First-principles data

We ran SevenNet-0 (machine-learned potential) on Pt4Ge3Si3 (space group Pm) (remark: without LO-TO splitting) and found that its highest optical phonon frequency at Γ is 367 cm⁻¹. We ran PBE on NbN (space group I4_1md, no. 109) (-2.25% (001) biaxial strain, out-of-plane dimension fixed) (remark: without LO-TO splitting) and found that its highest optical phonon frequency at Γ is 597 cm⁻¹. When B2NP (space group P-6m2, no. 187) is calculated with MACE-MPA-0+D3(BJ) (machine-learned potential) (remark: without LO-TO splitting), the highest optical phonon frequency at Γ is 1306 cm⁻¹. We ran PBEsol on wurtzite HgTe (remark: without LO-TO splitting) and found that its highest optical phonon frequency at Γ is 135 cm⁻¹. Measurements on HgTe (zinc blende, F-43m) find a highest zone-centre phonon of 116 cm⁻¹ (film, 1.5 K, resonant Raman scattering). When BiTlS2 (space group R-3m, no. 166) is calculated with r²SCAN (remark: without LO-TO splitting), the highest optical phonon frequency at Γ is 242 cm⁻¹. When CuInF4 (space group C2/m) is calculated with PBEsol (remark: without LO-TO splitting), the highest optical phonon frequency at Γ is 462 cm⁻¹. When Au3Sb (space group Pmmn, no. 59) is calculated with PET-OMat-S (machine-learned potential) (remark: doubtful: it relaxed to a cell whose proportions differ from the given one's by over 8%; without LO-TO splitting), the highest optical phonon frequency at Γ is 127 cm⁻¹. When InSc2N3 (space group I4/mmm, no. 139) is calculated with PET-MAD-S 1.6 (machine-learned potential) (remark: without LO-TO splitting), the highest optical phonon frequency at Γ is 581 cm⁻¹. We ran PET-OMAD-S (machine-learned potential) on Cd4Rh2HgSi (space group R3m) (remark: without LO-TO splitting) and found that its highest optical phonon frequency at Γ is 334 cm⁻¹. We ran PBEsol on W2NbTa (space group F-43m, no. 216) (under 12 GPa) (remark: without LO-TO splitting) and found that its highest optical phonon frequency at Γ is 254 cm⁻¹. We ran PBE on rock-salt YAs (space group Fm-3m) (-2.25% uniaxial strain along [001]) (remark: without LO-TO splitting) and found that its highest optical phonon frequency at Γ is 206 cm⁻¹. We ran PBE+D3(BJ) on PdAs2 (space group I4/mmm, no. 139) (remark: without LO-TO splitting) and found that its highest optical phonon frequency at Γ is 169 cm⁻¹.